Calculations on BeSe (#136) with HSE06 yield a volume of 18 Å³/atom. Measurements on PrNiO3 (Pnma) find a volume of 11.11 Å³/atom (diffraction). Calculations on PrNiO3 (#167) with r²SCAN (remark: doubtful) yield a volume of 11 Å³/atom. Calculations on Sr4CdSnP2As2 (#6) with MACE-MPA-0 (machine-learned potential) yield a volume of 30 Å³/atom. With PET-OMat-S (machine-learned potential), we obtain for MgCdSnS3 (#156) a volume of 21 Å³/atom. Calculations on Lu2B3C (#44) with PET-OMAD-S (machine-learned potential) yield a volume of 10 Å³/atom. Calculations on Ca3Cd2 (#71) with AM05 yield a volume of 31 Å³/atom. Calculations on TiP2O6F2 (#164) with LDA (remark: doubtful: it relaxed to a cell whose proportions differ from the given one's by over 8%) yield a volume of 11 Å³/atom. Calculations on Mg4ZnAl (#97) with LDA yield a volume of 19 Å³/atom. Calculations on SrHgF4 (#123) (1/1 superlattice) with SevenNet-l3i5 (machine-learned potential) yield a volume of 16 Å³/atom. As measured, unstrained Sn (I41/amd) has a volume of 27.06 Å³/atom (298 K, diffraction). Calculations on beta-Sn (under biaxial strain of +1.2% in the (100) plane) with r²SCAN yield a volume of 28 Å³/atom. With PET-OMat-S (machine-learned potential), we obtain for Ti4PtLi (#123) (under biaxial strain of -1.6% in the (110) plane) a volume of 17 Å³/atom. Experimentally, unstrained Ca2SiO4 (P21/c) has a volume of 12.38 Å³/atom (diffraction). With r²SCAN, we obtain for K2NiF4-type Ca2SiO4 (#139) (under biaxial strain of +3% in the (100) plane) a volume of 11 Å³/atom. Measurements on unstrained MgTiO3 (R-3) find a volume of 10.25 Å³/atom (diffraction). With CHGNet 0.3.0 (machine-learned potential), we obtain for geikielite (MgTiO3) (R-3) (-2.4% uniaxial strain along [1-100]) a volume of 10 Å³/atom. Calculations on spinel Ni2GeO4 with r²SCAN+rVV10 yield a volume of 10 Å³/atom. As measured, CuInO2 (R-3m) has a volume of 13.60 Å³/atom (diffraction). With TM, we obtain for delafossite CuInO2 (#166) a volume of 14 Å³/atom. Calculations on CuAgIn2S2Se2 (#1) with r²SCAN yield a volume of 24 Å³/atom. Calculations on ordered Cd0.375Zn0.625S0.625Se0.375 (#156) with PET-OMat-S+D3(BJ) (machine-learned potential) yield a volume of 23 Å³/atom. With OFR2, we obtain for ordered W0.5Mo0.5Ge2 (#65) a volume of 15 Å³/atom. With LAK, we obtain for MgTiPdIn (P4mm) a volume of 19 Å³/atom. With SevenNet-0 (machine-learned potential), we obtain for NbPd2Al (#123) a volume of 16 Å³/atom. Calculations on K2MgH3F (#71) (at 6 GPa) with r²SCAN+D4 yield a volume of 13 Å³/atom. Calculations on MnTiF6 (#225) (uniaxial strain ∥ [111]: -2%) with MACE-MPA-0 (machine-learned potential) yield a volume of 16 Å³/atom. Calculations on CaZn2Si2 (#194) with PBEsol yield a volume of 20 Å³/atom. Calculations on HfNbIn (#107) with mBEEF yield a volume of 20 Å³/atom.